Computed values

TM run on tetragonal WNa3O4 (space group I-42m, #121) (remark: doubtful: it includes the strain energy of another functional's geometry) finished: E_form = -1.8 eV per atom
PBEsol run on monoclinic VNb2SiGe5 (space group C2, #5) finished: bulk modulus = 160 GPa
HSE06 run on Mo4Ir (space group I4/m) finished: softest optical mode frequency at q = 0 (negative if unstable) = 109.8 cm⁻¹
PBEsol run on tetragonal Lu2La2SiGeO (space group I4mm, #107) finished: volume per atom = 22 Å^3/atom
r2SCAN run on tetragonal W5HfTa4 (space group P4/mmm, #123) finished: density of electronic states g(E) within roughly 0.2 eV on either side of the Fermi level = 0.881 states/eV per atom
r2SCAN run on hexagonal manganese monogermanide (space group P6/mmm, #191) finished: single-crystal elastic constant C13 = 47.01 GPa, single-crystal elastic constant C33 = 240.6 GPa, single-crystal elastic constant C44 = 68.19 GPa, largest local spin magnetic moment μ_spin = 2.471 μB, νH = 0.225, aggregate compressional wave velocity VP = 5.879 km/s; vs expt.: MnGe (B20, P213): ordered moment = 1.81 μB (for Mn, neutron powder diffraction)
PBEsol run on cubic PbSnMo6 (space group Pm-3, #200) finished: volume per atom = 16 Å^3/atom
HSE06 run on cubic tin dioxide (space group Pa-3, #205) finished: lattice parameter a = 5.092 Å, density ρ = 7.581 g cm⁻³, average nearest-neighbor distance = 2.080 Å, minimum distance from O to its nearest neighbors = 2.080 Å, maximum distance from O to its first-shell neighbors = 2.080 Å; vs expt.: SnO2 (cassiterite, P42/mnm): density = 6.9 g/cm³ (average for mineral)
rVV10 run on monoclinic C6H18F2N2Pd (space group C2/m, #12) finished: volume per atom = 8 Å^3/atom
PBEsol run on CoPt6Sn (space group P4/mmm), +2% biaxial strain in the (001) plane, other dimensions held finished: magnetic moment = 0.5 μB per atom
PBEsol run on Co5Cu2 (space group C2/m) finished: mean Cu-site bond distance (CN = 12) = 2.471 Å
MACE-MPA-0 (machine-learned potential) run on trigonal Ga2NiRh3 (space group P-3m1, #164), -3% uniaxial deformation along [1-100] finished: volume per atom = 13 Å^3/atom
PBEsol run on monoclinic Ti2In2O7 (space group C2/m, #12) finished: Debye temperature derived from elastic moduli = 417.2 K
AM05 run on In2Au4SbBi (space group Fmmm) (remark: doubtful: it relaxed to a cell whose proportions differ from the given one's by over 8%) finished: volume per atom = 23 Å^3/atom
r2SCAN run on orthorhombic GaFeMo (space group Imm2, #44), spin spiral, turn angle 120° (remark: doubtful: it relaxed to a cell whose proportions differ from the given one's by over 8%) finished: volume per atom = 14 Å^3/atom
PBEsol run on monoclinic Bi2Pd3Se2 (space group C2/m, #12), -1.5% uniaxial deformation along [001] finished: volume per atom = 21 Å^3/atom